Calculated properties

formula, symmetry, theory, volume per atom [A^3/atom], lab value
LaTi₇N₈, Fm3̄m, r²SCAN, 10.5, -
Sr3Ca3Mn5TiO18, I-4, r²SCAN+U, 10.8, -
TmCu4Cd, F-43m, r²SCAN, 14.9, -
niobia, P2₁/c, r²SCAN, 12.5, Nb2O5 (C2/c): volume 11.91 Å³/atom (diffraction)
Na₂BiS₂, P1̄, r²SCAN+rVV10, 25.2, -
HgZnGa₃As₃Se₂, Pca2₁, r²SCAN+rVV10, 23.6, -
Cs2SnF4, Cmcm, r²SCAN, 26.0, -
Zr₂OsPd₂Cd₂, I4/mmm, r²SCAN, 18.2, -
Ti₅Ta₂N₈, R3̄m, r²SCAN, 9.8, -
In₃GaN₄, Pmn2₁, r²SCAN, 14.4, -
SrBi₂O₆, P3̄1m, r²SCAN+rVV10, 15.8, volume 15.77 Å³/atom (diffraction)
Mn3(AsO4)2, P4332, r²SCAN+U, 11.8, "Mn3(AsO4)2 (P21/c): volume 13.09 Å³/atom (296 K, diffraction)"
ZrTi₁₅O₃₂, I4̄m2, r²SCAN, 11.6, -
MgZn2Cl6, P-31m, r²SCAN+rVV10, 21.3, -
LaCuO₂, P2₁/m, r²SCAN+U+rVV10, 14.9, LaCuO2 (R-3m): volume 18.10 Å³/atom (diffraction)
K₂PtSiTe₄, I4/mcm, r²SCAN+rVV10, 31.3, -